First-principles data

With PET-OMAD-S (machine-learned potential), we obtain for HfTa₂Nb₂C₅ (Imm2, no. 44) (+3% (001) biaxial strain, out-of-plane dimension fixed) an E(ε) − E(0) of 38.28 meV/atom and an average in-plane stress (σ_xx + σ_yy)/2 (tensile > 0) of 17.23 GPa.
With PET-OMAD-S (machine-learned potential), we obtain for SnCdSeTe (R3m) a wavenumber of the lowest-lying optical phonon at the Brillouin zone centre (negative if imaginary) of 63.46 cm⁻¹.
With LDA, we obtain for YSeH (P6̄m2, no. 187) a harmonic mean of the directional hole effective masses of 0.198 m_0.
With vdW-DF-cx, we obtain for Rb₂Au₂Ti₂PN₃ (Fmm2, no. 42) a V/N of 23.6 A^3/atom.
Calculations on Al₂SiO₅ (Cmcm, no. 63) with HSE06@PBE yield a calculated band gap of 7.54 eV. In the lab, Al2SiO5 (Pnma) shows a band gap of 9.1 eV (single crystal, XPS valence edge plus core-level electron energy loss onset).
With r2SCAN, we obtain for K₂PtC₂ (P3̄m1, no. 164) a lattice parameter a of 5.134 Å, a cell parameter along the c axis of 5.198 Å, a volumetric mass density of 4.161 g/cc and an average distance from each atom to its closest neighbor of 2.103 Å. When it is measured, a = 5.094, c = 5.227 Å (4 K, neutron powder diffraction).
With r2SCAN+rVV10, we obtain for NbWS₄ (Cm, no. 8) ((100) biaxial strain, ε = +2.4%) a calculated band gap of 0.00 eV.
Calculations on ordered Cs₀.₂Rb₀.₈ (C2/m, no. 12) with LDA yield a V/N of 80.9 A^3/atom.
With HSE06, we obtain for W₂MoSi₆ (C222, no. 21) a calculated band gap of 0.36 eV.
Calculations on ordered Mg₀.₅Zn₀.₅O (P3m1, no. 156) with rSCAN yield a V/N of 11.8 A^3/atom.
Calculations on BaSrSnTiO₆ (Pmm2, no. 25) with SevenNet-l3i5 (machine-learned potential) yield a V/N of 13.6 A^3/atom.
With HSEsol, we obtain for LiBiHfTiO₆ (F4̄3m, no. 216) (P = 12 GPa) a calculated min. direct gap of 2.631 eV.
With LDA, we obtain for SiCl₃ (C2/m, no. 12) a V/N of 25.7 A^3/atom.
Calculations on Cs₂Ni₂Cl₃I₃ (Cm, no. 8) (FM spin arrangement) with vdW-DF yield a calculated band gap of 0.73 eV.
With PBE, we obtain for ordered Ge₁.₅Si₁.₅N₄ (Imm2, no. 44) (uniaxial strain ε = -1.5% along [100]) an E(ε) − E(0) of 3.040 meV/atom and a longitudinal stress in uniaxial tension (+) or compression (−) of -7.245 GPa.
Calculations on KPb2PCl2 (P-6m2) with PET-MAD-S 1.6 (machine-learned potential) yield a bulk modulus B of 33 GPa.
Calculations on Ba₂FeTaO₆ (P4/mmm, no. 123) ((001) biaxial strain, ε = -1%) with PBE (remark: not the ground state) yield a lattice parameter a of 3.998 Å, a cell parameter along the c axis of 8.604 Å, a volumetric mass density of 7.336 g/cc, an average distance from each atom to its closest neighbor of 2.156 Å, a smallest first-neighbour distance of tantalum of 1.988 Å and a longest Ta bond length in the first coordination shell of 1.999 Å.
Calculations on HfMoS4 (C2/m) with PBE+D3(BJ) yield a calculated band gap of 0.00 eV.
Calculations on niningerite (MgS) with AM05 yield a CBM effective mass of 0.34 m_0.
With MACE-MPA-0 (machine-learned potential), we obtain for CuV2S4 (Fd-3m) (-1% biaxial strain in the (110) plane) an E(ε) − E(0) of 1.440 meV/atom and an average in-plane stress (σ_xx + σ_yy)/2 (tensile > 0) of -1.350 GPa.
With BLYP, we obtain for MnFe₂Ni₉ (Cmmm, no. 65) ((001) biaxial strain, ε = -0.8%) a density of states within about 0.4 eV of the Fermi energy of 0.763 states/eV per atom, a spin polarization near E_F of -38.92 % and a maximum spin magnetic moment on a single atom of 3.108 Bohr magnetons.
Calculations on rocksalt ZrN (Fm3̄m, no. 225) (P = 5 GPa) with PBE yield a V/N of 11.9 A^3/atom. Experiment gives ZrN (Fm-3m) at ambient pressure a volume of 11.99 Å³/atom (diffraction).
With PW91, we obtain for Fe₇W (Im3̄m, no. 229) a net magnetization of 1.74 μ_B/atom.
With PBEsol, we obtain for MnCoNi₂ (Pmmm, no. 47) (-2.4% (001) biaxial strain, out-of-plane dimension fixed) (remark: not the ground state; doubtful) a smallest first-neighbour distance of nickel of 2.410 Å.